DFT results

compound & symmetry & system & functional & result & measured \\
\hline
CdI2 & - & ultrathin sheet, +0.75% equibiaxial in-plane strain & PBEsol & E_vac − E_VBM 6.34 eV & - \\
RbAsTe2 & P4/mbm & on the lattice of KAsTe2 & r2SCAN & density of electronic states g(E) within roughly 0.2 eV on either side of the Fermi level 0.612 states/eV per atom & - \\
GaAlO3 & Cm & -0.5% isotropic strain within the (001) plane & HSE06@PBE & calculated bandgap 4.81 eV & GaAlO3 (alloy, R-3c): band gap 6.45 eV (film, XPS energy-loss onset) \\
GeSi5 & Imm2 & uniaxial [001] strain of +2% & PBEsol & longest Ge bond length in the first coordination shell 2.416 angstrom; strain averaged over the two transverse directions -0.544 % & - \\